Simulation summary

NaZnCdGaO4 (I-4) was studied in HSE06, where its atomic volume equals 13.4 Å³/atom.

Within PET-OMat-S (machine-learned potential), LaCoP (I41md) (+0.8% biaxial strain in the (001) plane) is found to have an atomic volume of 19.1 Å³/atom.

In4NP2As (P3m1) was studied in HSE06, where its atomic volume equals 23.6 Å³/atom.

Co2B (I4/mcm) (+0.8% biaxial strain in the (001) plane) was studied in GGA-PBEsol, where its atomic volume equals 8.4 Å³/atom. When unstrained Co2B (I4/mcm) is measured, the volume is 8.85 Å³/atom (diffraction).

Within MACE-MPA-0 (machine-learned potential), La2Fe3MoC4 (C222) is found to have an atomic volume of 13.4 Å³/atom.

Within GGA-PBEsol, Mg3Y3CuSi2 (P-62m) is found to have an atomic volume of 20.6 Å³/atom.

Within AM05, Pb4SSe2Te (P4/mmm) (+0.5% biaxial strain in the (001) plane) is found to have an atomic volume of 29.7 Å³/atom.

ScIrPdIn (I-4m2) was studied in r2SCAN+rVV10, where its atomic volume equals 16.7 Å³/atom.

Within r²SCAN, Na2TlBiI4Br2 (P1) is found to have an atomic volume of 39.6 Å³/atom.

LiRh2Ge (Immm) was studied in r²SCAN, where its atomic volume equals 12.6 Å³/atom.

Within HSE06+D3(BJ), 3R-MoSSe (R3m) (at 6 GPa) is found to have an atomic volume of 16.4 Å³/atom.

Within PBEsol+SOC, LaYCuZn (F-43m) is found to have an atomic volume of 22.7 Å³/atom.

In3Ga2As4Sb (R3m) (at 4.5 GPa) was studied in HISS, where its atomic volume equals 25.3 Å³/atom.

copper germanium sulfide (Cu2GeS3) (Imm2) was studied in r²SCAN, where its atomic volume equals 18.3 Å³/atom.

Within r²SCAN, Rh2Cu3 (I4/mmm) (at 16 GPa) is found to have an atomic volume of 11.7 Å³/atom.

Within r²SCAN, B1 lithium hydride is found to have an atomic volume of 8.2 Å³/atom. When it is measured, the volume is 8.45 Å³/atom (diffraction).

Within HSE06, ordered ZnS0.6Te0.4 (C2) (+1.5% uniaxial strain along [010]) is found to have an atomic volume of 23.3 Å³/atom.

TaTiGe2Si2 (C2) was studied in PET-OMAD-S (machine-learned potential), where its atomic volume equals 14.8 Å³/atom.

Within r2SCAN+D3(BJ)-ATM, Li2ZnGeS4 (I-42m) is found to have an atomic volume of 19.4 Å³/atom. Measurements on Li2ZnGeS4 (Pc) find a volume of 19.84 Å³/atom (296 K, diffraction).

W3VC4 (Cmm2) was studied in PET-MAD-S 1.6 (machine-learned potential), where its atomic volume equals 10.2 Å³/atom.

Within GGA-PBEsol, SrMgTi2N4 (P4mm) is found to have an atomic volume of 13.3 Å³/atom.

Within PET-MAD-S 1.6 (machine-learned potential), KTlSeS (Ima2) (+2.25% uniaxial strain along [010]) is found to have an atomic volume of 28.5 Å³/atom.

RhAl (P2/m) was studied in r²SCAN, where its atomic volume equals 13.8 Å³/atom.

Within GGA-PBEsol, Zn2SiO4 (I-42m) (+0.5% uniaxial strain along [001]) is found to have an atomic volume of 12.3 Å³/atom. As measured, unstrained Zn2SiO4 (R-3) has a volume of 12.46 Å³/atom (diffraction).